Simulation summary

Q: What does rev-vdW-DF2 give for ordered W<sub>0.5</sub>Mo<sub>0.5</sub>Se<sub>0.75</sub>Te<sub>1.25</sub> in P3m1, trigonal?
A: The electron effective mass is 0.52 mₑ.

Task: estimate the PBEsol+D3 result for Cs<sub>2</sub>SiAsP in Ima2, orthorhombic (remark: doubtful: it includes the strain energy of another functional's geometry).
Answer: formation enthalpy -0.63 eV per atom

Q: What does BEEF-vdW give for Sc<sub>3</sub>In<sub>3</sub>SnSe<sub>8</sub> in R-3m, rhombohedral?
A: The volume is 28.3 Å³/atom.

Q: What does DFT (PBEsol) give for CaCu<sub>2</sub>VS<sub>4</sub> in I-42m, tetragonal (under 3 GPa)?
A: The volume is 19.0 Å³/atom.

Task: estimate the PET-OMat-S (machine-learned potential) result for MoAgCl<sub>6</sub> in R-3, rhombohedral.
Answer: C<sub>44</sub> 4.87 GPa, Poisson's ratio (Voigt–Reuss–Hill average) 0.325, polycrystalline longitudinal elastic wave velocity v<sub>l</sub> 2.497 km/s, transverse wave speed c<sub>T</sub> in a polycrystalline solid 1.272 km/s and Θ<sub>D</sub> (elastic) 144.4 K

Q: What does vdW-DF-cx give for Nb<sub>6</sub>MoRu in Fmmm, orthorhombic?
A: The computed energy gap is 0.00 eV.

Q: What does PBEsol+D3(BJ) give for PbMg<sub>7</sub>S<sub>6</sub>Se<sub>2</sub> in P3m1, trigonal (remark: doubtful: it includes the strain energy of another functional's geometry)?
A: The formation enthalpy is -1.25 eV per atom.

Q: What does DFT (r2SCAN) give for moganite (SiO<sub>2</sub>) in C2/c, monoclinic (under uniaxial strain of +3% in the [100] direction, other dimensions fixed) (remark: doubtful)?
A: The harmonic mean of the directional hole effective masses is 3.550 mₑ.

Task: estimate the DFT (r2SCAN) result for Sc<sub>2</sub>AsSe in Pmmn, orthorhombic.
Answer: Θ<sub>D</sub> (elastic) 414.6 K

Q: What does rVV10 give for CClP in I4mm, tetragonal (under 1.5 GPa)?
A: The C<sub>11</sub> is 13.59 GPa, the C<sub>12</sub> is 19.02 GPa, the C<sub>13</sub> is 7.39 GPa, the C<sub>33</sub> is 44.37 GPa and the C<sub>44</sub> is -3.95 GPa.

In the lab, Co2MnGa (L21, Fm-3m) shows a saturation moment per atom of 1.01 μB (spontaneous magnetisation at 4.2 or 5 K).
Q: What does DFT (LDA) give for Co2MnGa in P4/mmm (started as P4/mmm (form 1))?
A: The net magnetic moment μ is 1.04 μ_B/atom.

As measured, Ni (Fm-3m) has a longitudinal speed of sound of 5.8 km/s (isotropic material), a transverse speed of sound of 2960 m/s (from measured elastic properties) and a Debye temperature of 477 K (compiled low-temperature limit). As measured, Ni (fcc, Fm-3m) has a Poisson's ratio of 0.32 (polycrystal, derived from measured elastic moduli).
Q: What does PET-OMat-S (machine-learned potential) give for Ni in R-3m, rhombohedral?
A: The C<sub>44</sub> is 64.27 GPa, the Poisson's ratio (Voigt–Reuss–Hill average) is 0.321, the polycrystalline longitudinal elastic wave velocity v<sub>l</sub> is 5.917 km/s, the transverse wave speed c<sub>T</sub> in a polycrystalline solid is 3.036 km/s and the Θ<sub>D</sub> (elastic) is 458.1 K.

Task: estimate the MS2 result for PbGe<sub>3</sub> in P-4m2, tetragonal.
Answer: N(E) within ~0.2 eV of E<sub>F</sub> 0.083 states/eV per atom

Task: estimate the PET-MAD-S 1.6 (machine-learned potential) result for Sr<sub>2</sub>PtCd in R3m, rhombohedral.
Answer: bulk modulus B<sub>0</sub> 35 GPa

Q: What does PET-MAD-S 1.6 (machine-learned potential) give for BaSiF in R-3m, rhombohedral?
A: The formation enthalpy is -2.27 eV per atom.

Q: What does MACE-MPA-0 (machine-learned potential) give for CdZrSi<sub>2</sub>O<sub>7</sub> in C2, monoclinic?
A: The lowest zone-centre optic mode frequency (negative when imaginary) is 15.25 cm⁻¹.

Task: estimate the SevenNet-l3i5 (machine-learned potential) result for Na<sub>2</sub>GaBO<sub>4</sub> in I-4, tetragonal.
Answer: volume 11.0 Å³/atom

Task: estimate the hybrid DFT (HSE06) result for YAgTe<sub>2</sub> in C2/m, monoclinic.
Answer: computed E<sub>g</sub> (direct) 1.752 eV

Experimentally, CuGaTe2 (I-42d) has a band gap of 1.18 eV (chalcopyrite).
Task: estimate the GW (G0W0@HSE06) result for chalcopyrite CuGaTe<sub>2</sub> in I-42d, tetragonal.
Answer: computed E<sub>g</sub> (direct) 1.429 eV

Q: What does DFT (PBEsol) give for Be<sub>2</sub>Zn<sub>5</sub>Se<sub>2</sub>Te<sub>5</sub> in R3m, rhombohedral?
A: The volume is 24.7 Å³/atom.

Task: estimate the CHGNet 0.3.0 (machine-learned potential) result for ordered LaZnAl<sub>0.75</sub>In<sub>0.25</sub> in Pm, monoclinic (under uniaxial strain of -0.75% in the [100] direction).
Answer: energy difference ΔE with respect to the unstrained lattice 0.075 meV per atom and uniaxial normal stress (compression negative) -0.134 GPa

Experiment gives MnFeCoGa (F-43m) a saturation moment per atom of 0.8 μB (5 K, SQUID magnetometry).
Task: estimate the DFT (LDA) result for quaternary Heusler MnFeCoGa.
Answer: net magnetic moment μ 0.77 μ_B/atom

Q: What does DFT (PBEsol) give for Zn2LaAuTe4 in P2/m (at 3 GPa) (remark: doubtful: the cell's symmetry or starting geometry may have kept it from a lower structure)?
A: The N(E) within ~0.2 eV of E<sub>F</sub> is 0.285 states/eV per atom.

Q: What does HSE06+D3 give for C<sub>8</sub>H<sub>6</sub>Se<sub>2</sub> in P2<sub>1</sub>/c, monoclinic (using the C<sub>8</sub>H<sub>6</sub>S<sub>2</sub> cell parameters)?
A: The computed E<sub>g</sub> (direct) is 3.264 eV and the harmonic mean of the directional hole effective masses is 3.051 mₑ.

Task: estimate the r2SCAN0 result for SrZrTeO<sub>6</sub> in P312, trigonal.
Answer: volume 14.6 Å³/atom

Q: What does r2SCAN+rVV10 give for RbInBiH in P3m1?
A: The density is 5.631 g/cm³, the average nearest-neighbor distance is 2.353 Å, the unit-cell parameter a is 4.732 Å, the lattice parameter c is 6.238 Å and the average nearest-neighbor distance at the 3-coordinate Rb site is 2.833 Å.

Q: What does r2SCAN-L give for Au<sub>6</sub>InSn in Cmmm, orthorhombic?
A: The power reflection coefficient at 589 nm is 72.53 %, the n(589 nm) is 1.732, the k (589 nm) is 4.215, the n(193 nm) is 1.175 and the k (193 nm) is 1.722.

Q: What does CHGNet 0.3.0 (machine-learned potential) give for Zr<sub>4</sub>Ir<sub>2</sub>Co in R-3m, rhombohedral (under 8 GPa)?
A: The volume is 18.6 Å³/atom.

Q: What does SCAN+rVV10 give for FeIr<sub>3</sub> in Cmcm, orthorhombic?
A: The computed energy gap is 0.00 eV.

Task: estimate the WC result for Cs<sub>6</sub>OSe<sub>2</sub> in P-3m1, trigonal (remark: doubtful: it includes the strain energy of another functional's geometry).
Answer: formation enthalpy -1.29 eV per atom

Q: What does rev-vdW-DF2 give for GeO<sub>2</sub> in P2<sub>1</sub>/c, monoclinic?
A: The electron effective mass is 0.51 mₑ.

Q: What does DFT (PBEsol) give for Mg<sub>4</sub>RuAg<sub>3</sub> in P4/mmm, tetragonal?
A: The formation enthalpy is -0.12 eV per atom.